DFT results

At the HSE06 level, Ga2Al2BN5 (R3m) shows a volume per atom of 9.9 Å³ per atom.
At the PBEsol level, Ba2Cu2Cd2S5 (C2/m) (under uniaxial strain of +2% in the [001] direction, other dimensions fixed) (remark: without LO-TO splitting) shows a top zone-centre optical mode of 294 cm-1.
At the PBEsol level, W2Ru2GeSi7 (P4mm) shows a lowest zone-center optical phonon frequency (negative if imaginary) of 73.29 cm-1.
At the LDA level, Li4CuNI2 (Immm) shows a Debye temperature ΘD from the average sound velocity of 259.0 K.
At the PBEsol level, Ga2SSe2 (Imm2) (remark: without LO-TO splitting) shows a top zone-centre optical mode of 374 cm-1.
According to PBEsol, Au2In3Ag (R3m) has a calculated E_gap of 0.00 eV.
At the PBEsol level, Na2AcLuTe4 (P2/m) (remark: without LO-TO splitting) shows a top zone-centre optical mode of 160 cm-1.
According to PBEsol, ordered Cd0.8Mg0.2S (R3m) has a Debye temperature ΘD from the average sound velocity of 233.8 K.
At the PBEsol level, In5P2As2Sb (I-4m2) shows an arithmetic mean of the Voigt and Reuss shear moduli of 26.32 GPa, a modulus of elasticity (Hill average) of 68.31 GPa, a C11 of 97.21 GPa, a C12 of 27.64 GPa, a C13 of 44.41 GPa and a C33 of 78.77 GPa.
According to r²SCAN, Zr3Ta3SiAs2 (P-62m) has a density of states within about 0.2 eV of the Fermi energy of 1.098 states/eV per atom.
According to PBEsol, Ba2Rh2Si3Ge3 (C2) (-2.25% uniaxial strain along [001]) has a volume per atom of 19.5 Å³ per atom.
At the PBEsol level, TaPtZn2 (P4mm) shows a mean ρ0 × λ over crystal directions of 15.48 10⁻¹⁶ Ω m², a ρλ perpendicular to the c-axis of 15.79 10⁻¹⁶ Ω m², a ρλ along the c-axis of 14.91 10⁻¹⁶ Ω m², a Hill-averaged Poisson ratio of 0.300, a longitudinal sound velocity vl (polycrystalline) of 4.336 km/s and a polycrystalline transverse sound velocity of 2.318 km/s.
At the DD-r2SCANH level, YHfTaO6 (P42nm) shows a calculated lowest direct bandgap of 5.968 eV.
At the r²SCAN level, Ir4Sb4Se3S (R3) shows a lowest zone-center optical phonon frequency (negative if imaginary) of 103.9 cm-1.
At the HSE06 level, Rh2PtAl (P4/mmm) shows a volume per atom of 13.9 Å³ per atom.
At the LDA level, Zr2VCN2 (Cm) shows a density of states within about 0.2 eV of the Fermi energy of 0.761 states/eV per atom.
At the PBEsol level, HfFeGa5 (P4/mmm) (under uniaxial strain of -3.6% in the [100] direction, other dimensions fixed) shows a density of states within about 0.2 eV of the Fermi energy of 0.345 states/eV per atom, an elastic strain energy of 15.45 meV/atom and a σ_uniaxial (tensile > 0) of -9.115 GPa.
According to MACE-MPA-0 (machine-learned potential), YPdAs (P63mc) has a volume per atom of 20.1 Å³ per atom.
At the HSEsol level, CaMgSn2O6 (R3) shows a calculated E_gap of 4.35 eV.
According to r²SCAN, Ag2Tl (Cm) has a theoretical density of 11.00 g/cm3, an a-axis length of 11.10 Å and a cell parameter along the b axis of 3.083 Å.
According to PBEsol, FeSi2 (Fm-3m) ((111)-plane biaxial strain: +0.5%) has a volume per atom of 12.9 Å³ per atom. Measurements on unstrained FeSi2 (P4/mmm) find a volume of 12.88 Å³/atom (diffraction).
At the rVV10 level, Si2Sb2TeSe5 (P1) (under an applied pressure of 3 GPa) shows a lowest zone-center optical phonon frequency (negative if imaginary) of 39.43 cm-1.
At the PBEsol level, AlB2N2P (I-4m2) shows an enthalpy of formation of -0.68 eV/atom.
According to LDA, TlCdInI6 (P312) (remark: doubtful: it relaxed to a cell whose proportions differ from the given one's by over 8%) has a harmonic mean of the directional hole effective masses of 0.845 m_e and a largest normal-mode wavenumber at the simulation cell's Brillouin-zone center of 150.0 cm-1.